Computed values

formula  symmetry  system  method  remark  result  experiment
rock-salt thallium monoiodide  -  -  GGA-PBE  -  density 6.091 g/cm3; mean nearest-neighbor separation 3.561 Å; lattice constant a 7.122 Å; average nearest-neighbor distance at the 6-coordinate I site 3.561 Å  TlI (Cmcm): density 7.1 g/cm³ (298 K)
RbSrFeO3  Cmce  -  PBE+U  -  lattice constant a 5.865 Å; b-axis lattice constant 11.47 Å; unit-cell parameter c 12.54 Å  -
NiSbO₃  P4mm  -  rev-vdW-DF2  -  volume 11 Å³ per atom  -
LuPtSn  P6̄2m  biaxial ε∥ = +3%, (0001) plane  r²SCAN  -  lattice constant a 7.629 Å; unit-cell parameter c 3.783 Å; density 12.77 g/cm3; mean nearest-neighbor separation 2.865 Å; distance from lutetium to the closest atom in its first coordination shell 3.006 Å; longest Lu–X distance (X = first-shell neighbor) 3.279 Å  unstrained LuPtSn (Fe2P type, P-62m): a = 7.382, c = 3.902 Å
Li₂NbBiO₆  R3̄  biaxial ε∥ = -1%, (112̄0) plane  GGA-PBEsol  -  energy relative to the unstrained structure 1.863 meV/atom; mean in-plane stress σ∥ (positive = tensile) -2.690 GPa  -
beta-gallium mononitride  -  -  GGA-PBE  without LO-TO splitting  maximum zone-center phonon frequency (no LO-TO splitting) 513 cm⁻¹  highest zone-centre phonon 552 cm⁻¹
NaCl-type stannous selenide  -  biaxial ε∥ = +2.4%, (110) plane  LDA  -  volume 26 Å³ per atom  unstrained SnSe (Fm-3m): volume 27.27 Å³/atom (diffraction)
Mn₄Sn₂P  I4/mcm  -  GGA-PBE  -  heat of formation -0.1 eV per atom  -
BiSbTe3  -  sheet, +1.5% biaxial strain in its plane  PBE+D3  -  energy relative to the unstrained structure 3.750 meV/atom; average in-plane stress (tensile positive) 1.181 N/m  -
LaYLu₂O₆  Pm  -2% strain applied along the [100] axis  r²SCAN  -  lattice constant a 5.745 Å; b-axis lattice constant 3.653 Å; unit-cell parameter c 6.574 Å; density 8.111 g/cm3; mean nearest-neighbor separation 2.240 Å; distance from lutetium to the closest atom in its first coordination shell 2.118 Å  -
dicalcium silicide  Fm3̄m  -  r2SCAN+D3(BJ)  -  bulk modulus B 41 GPa  -
WSn₂  P6₂22  -  GGA-PBE  -  volume 20 Å³ per atom  -
SnZrO₃  R3m  biaxial ε∥ = +0.5%, (0001) plane  GGA-PBEsol  -  frequency of the lowest Γ-point optical mode (negative values denote imaginary frequencies) 135.1 cm⁻¹; direction-averaged optical dielectric constant 5.989; direction-averaged n(0) 2.447; birefringence (ne − no) -0.105  -
WCu₅  P6₃22  -  EAM (force field)  -  volume 13 Å³ per atom  -
Zn4Te3Se  P-43m  -  LDA  -  calculated VBM–CBM gap 1.0 eV  -
wurtzite GaSb  P63mc  -  PET-MAD-S 1.6+D3(BJ) (machine-learned potential)  -  Voigt–Reuss–Hill shear modulus 31.61 GPa; Hill Young's modulus EH 78.77 GPa; elastic constant C11 97.04 GPa; elastic constant C12 34.80 GPa; elastic constant C13 21.50 GPa; elastic constant C33 115.9 GPa  GaSb (F-43m): Young's modulus 85 GPa (polycrystal, 298 K); GaSb (zincblende, F-43m): shear modulus 35.4 GPa (isotropic polycrystal average)
Sn₂GeSi₃N₈  Pm  -  PET-OMAD-S (machine-learned potential)  without LO-TO splitting  maximum zone-center phonon frequency (no LO-TO splitting) 985 cm⁻¹  -
K₂AgMnF₆  Fm3̄m  -  LDA  doubtful: it includes the strain energy of another functional's geometry  heat of formation -2.6 eV per atom  -
MnFePtNi₉  P4mm  under biaxial strain of +2% in the (110) plane, other dimensions fixed  GGA-PBE  -  net magnetization 1.0 Bohr magnetons per atom  -
ordered CdSe₀.₅Te₀.₅  P3m1  under biaxial strain of +3% in the (0001) plane, other dimensions fixed  GGA-PBEsol  -  mean nearest-neighbor separation 2.723 Å; distance from selenium to the closest atom in its first coordination shell 2.666 Å; longest Se–X distance (X = first-shell neighbor) 2.741 Å  -
GaBP₂  P3m1  -2% strain applied along the [0001] axis  SCAN  -  volume 16 Å³ per atom  -
ordered Ge₂.₅Si₀.₅N₄  R3̄m  biaxial ε∥ = +1%, (0001) plane  HSE06@PBE  -  calculated Eg (direct) 3.364 eV  -
Hf₃CoPd₂Ge₃  Amm2  -  SevenNet-0 (machine-learned potential)  -  Voigt–Reuss–Hill shear modulus 37.16 GPa; Hill Young's modulus EH 103.0 GPa  -
SnBiSbTe₄  -  two-dimensional crystal, uniaxial ΔL/L0 = +1% along the in-plane direction orthogonal to a shortest lattice vector  PET-OMat-S (machine-learned potential)  -  energy relative to the unstrained structure 0.392 meV/atom; uniaxial stress as force per unit width (positive for tension) 0.526 N/m  -
Cu₂ZnTiSe₄  I4̄2m  -  r²SCAN  -  calculated VBM–CBM gap 0.6 eV  -
CaAgAs  P6̄2m  -  GGA-PBE  -  volume 22 Å³ per atom  volume 21.32 Å³/atom (diffraction)
ordered Hf₀.₅Ti₀.₅N  P4/mmm  biaxial ε∥ = +3%, (001) plane  GGA-PBEsol  -  lattice constant a 3.189 Å; unit-cell parameter c 4.310 Å; density 9.638 g/cm3; mean nearest-neighbor separation 2.155 Å; distance from titanium to the closest atom in its first coordination shell 2.155 Å; longest Ti–X distance (X = first-shell neighbor) 2.255 Å  -
Li₂CdSiTe₄  I4̄  -  MACE-MPA-0 (machine-learned potential)  -  heat of formation -0.5 eV per atom  -
Ta7NbC8  C2/m  -  PET-OMat-S (machine-learned potential)  -  heat of formation -0.6 eV per atom  -
FeVS₂Te₂  -  two-dimensional crystal  GGA-PBE  -  net magnetization 0.0 Bohr magnetons per atom  -
La2PtSiO6  P4/mmm  -  SevenNet-0 (machine-learned potential)  -  frequency of the lowest Γ-point optical mode (negative values denote imaginary frequencies) -256.7 cm⁻¹  -
tantalum(IV) selenide  -  two-dimensional crystal, under an in-plane biaxial strain of -1.2%  PBE+SOC  -  electronic DOS in a window of about ±0.2 eV centered on the Fermi energy 0.735 states/eV per atom  -